Cu2SiTe3 [Cc] was studied in strained cells' stresses (r²SCAN+rVV10), where its longitudinal elastic modulus (AMSET input) equals 100 GPa.
the CaCuP<sub>3</sub>(011) surface [#19] was studied in r²SCAN, where its surface energy equals 0.72 J m⁻².
In the lab, Be2SiO4 (R-3) shows a formation enthalpy of -2117 kJ/mol (298 K, NIST-JANAF thermochemical tables). Be2SiO4 [I-42d] was studied in r²SCAN, where its formation energy from the elements equals -2.94 eV/atom.
Hf2Si3 [Pmmn] was studied in r²SCAN+rVV10, where its net magnetization equals 0.00 Bohr magnetons per atom.
Within r²SCAN, LaSn<sub>6</sub>Ru<sub>3</sub>IrTe<sub>6</sub> [#148] is found to have a r2SCAN electronic dielectric constant of 20.15.
ordered OsTe<sub>0.75</sub>Se<sub>0.5</sub>S<sub>0.75</sub> [#146] was studied in r²SCAN+rVV10, where its compression modulus equals 170 GPa.
Within r²SCAN, Ho8Bi3O8Te [P4/mmm] is found to have a compression modulus of 82 GPa.
half-Heusler HfCoSb was studied in r²SCAN, where its formation energy from the elements equals -0.69 eV/atom.
Within r²SCAN, Sr<sub>2</sub>ZrNbO<sub>6</sub> [#14] is found to have a shear elastic modulus of 75 GPa and a modulus of elasticity in tension of 196 GPa.
Within PBEsol, from the optical spectrum, Sr<sub>8</sub>Ni<sub>7</sub>H<sub>24</sub> [#221] (wavelength: 555, thickness: 200) is found to have a Drude plasma energy ħω_p of 3.62 eV.
Within HSE06, Mg<sub>6</sub>NbO<sub>8</sub> [#51] is found to have a calculated E<sub>g</sub>^dir of 1.90 eV.
When ZnSiAs2 (I-42d) is measured, the refractive index is 3.1 (experimental value quoted from a compilation). Within an independent-particle absorption spectrum (r²SCAN+rVV10, shifted to HSE06's gap), chalcopyrite ZnSiAs<sub>2</sub> [#122] is found to have a calculated offset of the absorption edge above E<sub>g</sub> of 0.51 eV, a birefringence (λ = 589 nm) of 0.100 and a 589 nm refractive index of 3.72.
Within GGA-PBEsol, the Cr<sub>3</sub>CoBe<sub>3</sub>B<sub>2</sub>(0001) surface [#189] is found to have a surface energy of 3.27 J m⁻².
Be<sub>4</sub>AlAsSe<sub>4</sub> [#36] was studied in HSE06, where its calculated band gap equals 3.45 eV.
L12 Fe<sub>3</sub>Ga was studied in r²SCAN, where its compression modulus equals 173 GPa.
NaSrTaWO<sub>6</sub> [#99] was studied in r²SCAN, where its cell volume per atom equals 12.4 Å³/atom.
ordered In<sub>0.75</sub>Ga<sub>0.25</sub>Se<sub>0.125</sub>S<sub>0.875</sub> [#6] was studied in r²SCAN+rVV10, where its compression modulus equals 33 GPa.
NaAlBiSb<sub>3</sub> [#62] (temperature: 600, bands: hse06, carriers: electrons, doping: 19) was studied in perturbation theory (r²SCAN), where its high-frequency dielectric constant ε<sub>∞</sub> used in the AMSET calculation equals 14.9.
Ga2HfS4 [P3m1] was studied in r²SCAN+rVV10, where its compression modulus equals 37 GPa.
The (131) surface of CaY2S3 [C2/m] was studied in r²SCAN, where its surface energy equals 0.66 J m⁻².
Within r²SCAN, Y<sub>4</sub>CdMo<sub>3</sub>O<sub>16</sub> [#13] is found to have a net magnetization of 0.00 Bohr magnetons per atom.
TlIO3 [R3m] was studied in G0W0 from r²SCAN (with r²SCAN's spin-orbit coupling added), where its calculated G0W0+SOC direct band gap equals 4.16 eV and its calculated offset of the smallest direct gap above the band gap in G0W0 with SOC equals 0.00 eV.
Within r²SCAN+rVV10, the Sb<sub>2</sub>TeSe<sub>2</sub>(120) surface [#62] is found to have a surface energy of 0.24 J m⁻².
CaThTa<sub>2</sub>O<sub>8</sub> [#5] was studied in GGA-PBEsol, where its net magnetization equals 0.00 Bohr magnetons per atom.